Within LDA, C2V3 in P4/mbm is found to have a mean atomic volume of 8.9 Å³ per atom.
Within SevenNet-l3i5 (machine-learned potential), NiSn in P63/mmc is found to have a mean atomic volume of 17.4 Å³ per atom. As measured, NiSn (P63/mmc) has a volume of 18.18 Å³/atom (diffraction).